Calculated properties

formula	symmetry	case	theory	remark	result	measured
rock-salt ZnO	Fm-3m	-	DFT (PBEsol)	doubtful	a 4.274 Å	a = 4.28 Å (powder, energy-dispersive synchrotron X-ray diffraction)
GeSi4C4Sn	P3m1	boron incorporated on the carbon sublattice (site 1 of 4), 1 in 12	DFT (PBE)	-	a 3.324 Å; unit-cell parameter c 14.19 Å; average bond length at the dopant site (4 nearest neighbors) 2.011 Å; lattice volume change on a per-atom basis 1.569 %	-
Cu2NCl	C2	-	DFT (PBEsol)	-	a 4.974 Å; length of lattice vector b 5.033 Å; unit-cell parameter c 5.364 Å; calculated density 4.587 g/cm³; avg. NN distance r_NN 1.932 Å; cell angle beta (conventional cell) 107.9 degrees	-
hexagonal GaN	-	oxygen incorporated on the nitrogen sublattice, under +2% of biaxial strain in the (0001) plane, 4.17% O	DFT (PBEsol)	-	a 3.245 Å; unit-cell parameter c 5.161 Å; average bond length at the dopant site (4 nearest neighbors) 2.047 Å; lattice volume change on a per-atom basis 0.481 %	-